ordered W₀.₅Mo₀.₅Se₂, two-dimensional (2D) nanosheet, in-plane εxx = εyy = +2%
functional: GGA-PBEsol
conduction band minimum below the vacuum level: 3.95 eV

Ga₂InSb₃ (I-4m2)
functional: r²SCAN
lattice parameter a: 4.442 Å
lattice constant c: 18.80 Å
density ρ: 5.546 g/cm^3
mean NN distance: 2.697 Å
shortest bond length from Ga to its first coordination sphere: 2.674 Å
longest center-to-vertex distance in the Ga coordination polyhedron: 2.679 Å

In₃O₄Br (P4/mmm), at 16 GPa
functional: GGA-PBEsol
lattice parameter a: 3.705 Å
lattice constant c: 7.655 Å
density ρ: 7.717 g/cm^3
mean NN distance: 2.209 Å
shortest bond length from Br to its first coordination sphere: 3.107 Å
longest center-to-vertex distance in the Br coordination polyhedron: 3.827 Å

ZnCdTe2 (P-4m2), +3.6% biaxial strain in the (001) plane
functional: PBEsol+D3(BJ)+U
theoretical E_gap: 1.02 eV

monoclinic YLiO₂, +1.2% equibiaxial strain in (001)
functional: GLLB-SC
remark: doubtful
hole eff. mass (directional harmonic avg.): 1.679 mₑ

Zn₂CaP₂ (P-3m1), +0.75% equibiaxial strain in (11-20)
functional: GGA-PBEsol
mean atomic volume: 18.7 Å³ per atom
measured: unstrained Zn2CaP2 (P-3m1): volume 19.31 Å³/atom (diffraction)

CsCl-type LiAg
functional: GGA-PBE
density ρ: 5.921 g/cm^3
mean NN distance: 2.755 Å
lattice parameter a: 3.181 Å
average distance from the Li site to its 8 nearest neighbors: 2.755 Å
measured: density 5.99 g/cm³ (CsCl type), a = 3.17 Å (β, CsCl type, 298 K)

CdPb3O4, sheet
functional: HSE06@PBE
theoretical direct band gap: 3.338 eV

CdSnI4, sheet, on the lattice of PbSnI4
functional: GGA-PBE
mean NN distance: 3.094 Å
thickness excluding van der Waals radii: 3.432 Å
average distance from the Cd site to its 6 nearest neighbors: 3.081 Å

ordered Sn₀.₁₂₅Ge₀.₈₇₅ (R3m), +3% equibiaxial strain in (0001)
functional: GFN1-xTB (tight binding)
density of states N(E) averaged over approximately EF ± 0.2 eV: 0.071 states/eV per atom
strain energy: 15.76 meV atom⁻¹
half-trace of the in-plane stress tensor (compression negative): 3.163 GPa

ScSb3Se4Te2, sheet
functional: GGA-PBE
remark: doubtful
conduction band minimum below the vacuum level: 4.32 eV

rock-salt titanium mononitride (Fm-3m)
functional: PET-MAD-S 1.6 (machine-learned potential)
polycrystalline longitudinal elastic wave velocity vl: 9.215 km/s
S-wave velocity of the polycrystalline material: 5.343 km/s
Debye temperature from elastic constants: 832.4 K
measured: longitudinal speed of sound 9.4 km/s (Brillouin scattering), transverse speed of sound 5.72 km/s (Brillouin scattering), Debye temperature 636 K (B1, calorimetric, computed per mole of metal atoms, not per mole of all atoms, low-temperature specific heat)